DFT results

Compound  Space group  System  Method  Result  measured
tetragonal TaCo4Al3  #123  -  MACE-MPA-0 (machine-learned potential)  elastic modulus C44 101.1 GPa; VRH Poisson's ratio 0.292; longitudinal wave speed c_L in a polycrystal 6.161 km/s; polycrystalline transverse sound velocity 3.336 km/s; θ_D^el 480.4 K  -
hexagonal ordered Ti2Ga0.5Al0.5N  #187  -  PET-OMat-S (machine-learned potential)  elastic modulus C44 118.3 GPa; VRH Poisson's ratio 0.211; longitudinal wave speed c_L in a polycrystal 7.582 km/s; polycrystalline transverse sound velocity 4.590 km/s; θ_D^el 638.9 K  -
trigonal Co2AgAl3  #156  -  EAM (force field)  elastic modulus C44 36.11 GPa; VRH Poisson's ratio 0.325; longitudinal wave speed c_L in a polycrystal 5.109 km/s; polycrystalline transverse sound velocity 2.602 km/s; θ_D^el 352.9 K  -
trigonal AuCuIn2Bi4  #156  -  PET-MAD-S 1.6 (machine-learned potential)  elastic modulus C44 17.48 GPa; VRH Poisson's ratio 0.387; longitudinal wave speed c_L in a polycrystal 2.802 km/s; polycrystalline transverse sound velocity 1.204 km/s; θ_D^el 134.4 K  -
tetragonal ScCo2Al5  #139  -  PET-OMat-S (machine-learned potential)  elastic modulus C44 84.09 GPa; VRH Poisson's ratio 0.207; longitudinal wave speed c_L in a polycrystal 7.056 km/s; polycrystalline transverse sound velocity 4.291 km/s; θ_D^el 577.9 K  -
hexagonal Ti (titanium)  #191  -  PET-OMat-S (machine-learned potential)  elastic modulus C44 49.07 GPa; VRH Poisson's ratio 0.252; longitudinal wave speed c_L in a polycrystal 6.400 km/s; polycrystalline transverse sound velocity 3.685 km/s; θ_D^el 472.5 K  C44 = 70.5 GPa (300 K, measured polycrystal stiffness); Ti (P63/mmc): Poisson's ratio = 0.321 (293 K), longitudinal speed of sound = 5.99 km/s (298 K), transverse speed of sound = 3182 m/s (293 K); Ti (phase not stated): Debye temperature = 420 K (calorimetric, from low-temperature heat capacity)
rhombohedral In2Ga3Al2As7  #160  -  PET-OMat-S (machine-learned potential)  elastic modulus C44 29.06 GPa; VRH Poisson's ratio 0.259; H_V (empirical estimate) 4.940 GPa; longitudinal wave speed c_L in a polycrystal 4.599 km/s; polycrystalline transverse sound velocity 2.622 km/s; θ_D^el 295.3 K  -
tetragonal ordered Zr0.5Ti0.5GeSe  #99  -  DFT (PBEsol)  elastic modulus C44 77.95 GPa; VRH Poisson's ratio 0.227; longitudinal wave speed c_L in a polycrystal 5.681 km/s; polycrystalline transverse sound velocity 3.374 km/s; θ_D^el 427.4 K  -
tetragonal ordered TiMnNiGa0.5Al0.5  #115  -  DFT (PBEsol)  elastic modulus C44 106.5 GPa; VRH Poisson's ratio 0.285; longitudinal wave speed c_L in a polycrystal 6.693 km/s; polycrystalline transverse sound velocity 3.673 km/s; θ_D^el 529.2 K  -
tetragonal CaScSb2  #139  -  PET-OMAD-S (machine-learned potential)  elastic modulus C44 24.96 GPa; VRH Poisson's ratio 0.238; longitudinal wave speed c_L in a polycrystal 3.808 km/s; polycrystalline transverse sound velocity 2.233 km/s; θ_D^el 246.0 K  -
In6GaSb7  R3  -  r2SCAN meta-GGA  elastic modulus C44 20.76 GPa; VRH Poisson's ratio 0.275; H_V (empirical estimate) 3.541 GPa; longitudinal wave speed c_L in a polycrystal 3.678 km/s; polycrystalline transverse sound velocity 2.049 km/s; θ_D^el 209.2 K  -
Nb4Ta3Mo2  P-3m1  on the lattice of Nb4W3Mo2  MACE-MPA-0 (machine-learned potential)  elastic modulus C44 65.40 GPa; VRH Poisson's ratio 0.431; longitudinal wave speed c_L in a polycrystal 5.098 km/s; polycrystalline transverse sound velocity 1.777 km/s; θ_D^el 234.4 K  -